Computed values

Crystal  Space group  System  experiment  Functional  Remark  Result
GaAlS₂Se  Cm, No. 8  (010)-oriented surface, film 9.3 angstroms in thickness  -  HSE  doubtful: the cells may differ in a second way, such as a distortion that only some of them made, so their differences needn't come from the stated change  computed band gap 3.33 eV
Ba₄Ag₂O  P2₁/m, No. 11  (010)-oriented surface, film 11.7 angstroms in thickness  -  r²SCAN  -  mean distance to the nearest neighbour 2.738 Å; distance between the film's outermost nuclei 11.54 Å; shortest distance between two atoms 2.390 Å
ScInTiZnN  Pmmm, No. 47  -  -  DFT-LDA  doubtful: it includes the strain energy of another functional's geometry  energy of mixing from Sc2TiZnN and In2TiZnN in the P4/mmm structure -62.48 meV/atom
Zr₂Rh₂Au  P4/mbm, No. 127  (100)-oriented surface, film 3.7 angstroms in thickness  -  r²SCAN+SOC  -  surface energy 1.88 J/m²
cubic Laves phase YCo2  Fd-3m  -  a = 7.223 Å (cubic Laves phase (C15), X-ray diffraction)  GGA-PBEsol  -  lattice constant a 7.061 Å
HfCl₂Br₂  P2/c, No. 13  S substitutional on Br, 1 out of 12  -  rVV10  -  substitution energy 2.25 eV
Na2AgAsS4  Pmn21  -  -  M08-HX  -  computed band gap 5.03 eV
Al₄Si  I4/m, No. 87  -  -  GGA-PBEsol  -  formation energy 0.05 eV per atom
TaNi₇As₂  I4/mmm, No. 139  neutral Ta-site vacancy, 50-atom cell, chemical potentials of the pure elements  -  r²SCAN  -  formation energy 1.98 eV
CsRbAuCl  R3m  -  -  MS0  -  computed band gap 3.19 eV
tolbachite (CuCl₂)  -  sheet, number of layers: 1  -  DFT-LDA  -  electron affinity 6.47 eV
ScV₄Al₈  I4/mmm, No. 139  Ga substitutional on Al (10-fold site), 1 out of 16  -  PET-OMat-S (machine-learned potential)  -  substitution energy -0.03 eV